cubic perovskite CsHgF₃ (Pm3̄m), (001)-plane biaxial strain: +2% by HSE06+D3(BJ) → calculated energy band gap 2.37 eV
CdSnO3 (R32), -1.5% biaxial strain in the (0001) plane by PBE+D3(BJ) → calculated energy band gap 0.26 eV; vs measured: unstrained CdSnO3 (Pnma): band gap = 3.0 eV (powder)
ordered Ge₀.₇₅Si₀.₂₅ (Cm) by r²SCAN+rVV10 → calculated energy band gap 0.23 eV
L12 TaCo₃ (Pm3̄m), +3% equibiaxial strain in (111), other strain components zero by DFT (PBE) → calculated energy band gap 0.00 eV
PtNi₇Ge₂Si₆ (Pm) by DFT (r2SCAN) → calculated energy band gap 0.00 eV
Li₂TlBiCl₆ (Fm3̄m) by HSE06@PBE → calculated energy band gap 1.86 eV
AgGaSeTe (Cc), (001)-plane biaxial strain: +1.2% by HSE06@PBE → calculated energy band gap 1.12 eV
InNa₃Se₂ (Pmmm), P = 2 GPa by DFT-LDA → calculated energy band gap 0.00 eV